{"formula": "Ag3Te2", "sg": "P4/nmm, tetragonal", "xc": "r²SCAN", "volume per atom [Å3/atom]": 24.4}
{"formula": "RhPdTe2", "sg": "Pmma, orthorhombic", "xc": "r²SCAN", "volume per atom [Å3/atom]": 21.0}
{"formula": "Tl4Pt6P", "sg": "P-6m2, hexagonal", "xc": "r²SCAN", "volume per atom [Å3/atom]": 20.5}
{"formula": "PbRh6Ge4", "sg": "P-6m2, hexagonal", "xc": "r²SCAN", "volume per atom [Å3/atom]": 15.6}
{"formula": "SnPtPd4P", "sg": "Pmma, orthorhombic", "xc": "r²SCAN", "volume per atom [Å3/atom]": 15.7}
{"formula": "Zr6Au2O", "sg": "P21/c", "xc": "r²SCAN", "volume per atom [Å3/atom]": 19.5}
{"formula": "rock-salt SrTe", "sg": "Fm-3m", "xc": "r2SCAN+rVV10", "volume per atom [Å3/atom]": 37.0}
{"formula": "GeWO4", "sg": "P213, cubic", "xc": "r²SCAN", "volume per atom [Å3/atom]": 16.1}
{"formula": "InOCl", "sg": "Pmmn", "xc": "HSE06+D3", "volume per atom [Å3/atom]": 19.0}
{"formula": "CaTbAl6", "sg": "P-6m2", "xc": "r²SCAN", "volume per atom [Å3/atom]": 20.1}
{"formula": "Yb3S2F4", "sg": "I4/mmm, tetragonal", "xc": "r²SCAN", "volume per atom [Å3/atom]": 15.3, "experiment": "volume = 15.48 Å³/atom (diffraction)"}
{"formula": "LaIrSi3", "sg": "I4mm", "xc": "GGA-PBEsol", "volume per atom [Å3/atom]": 17.8, "experiment": "volume = 18.04 Å³/atom (diffraction)"}